## In3AgNiRh (Amm2, no. 38), (001) biaxial strain, ε = -2%
DFT-r2SCAN results
cell volume per atom: 17 Å^3/atom

## Zn2Mg (C2/c, no. 15), (001) biaxial strain, ε = +1.5%
DFT-r2SCAN results
mean density of states in a window of roughly ±0.2 eV centred on E_F: 0.251 states/eV per atom

## SnPb4Se3Te2 (R3m, no. 160), (11-20) biaxial strain, ε = -0.75%
GFN1-xTB (tight binding) results
cell volume per atom: 26 Å^3/atom

## BiSbO2Se (Cmmm, no. 65), (001) biaxial strain, ε = -0.75%
B3PW91 results
calculated E_gap: 0.9 eV

## C52H62Si2 (P-1, no. 2), at 3 GPa
r2SCAN+D3(BJ) results
minimum optical phonon frequency ω_min at the Γ point (imaginary modes negative): 20.19 cm-1

## Ga2TaSbO8 (Cmmm), at 12 GPa
BLYP results
calculated smallest direct gap: 1.932 eV

## TiSOCl6 (P-1, no. 2), at 3 GPa
r2SCAN+D3(BJ) results
lattice parameter along the a axis: 5.752 Å
b: 7.127 Å
unit-cell edge length c: 10.41 Å
D_calc: 2.718 g/cm3
average distance from each atom to its closest neighbor: 2.024 Å
shortest Ti–neighbor distance in the first coordination shell: 2.172 Å
lab value: TiSOCl6 (P-1): a = 6.179, b = 7.675, c = 10.714 Å (140 K, X-ray diffraction, on the paper's own axes)

## Ti5Se4 (I4/m), at 5 GPa
HSE12 results
calculated E_gap: 0.0 eV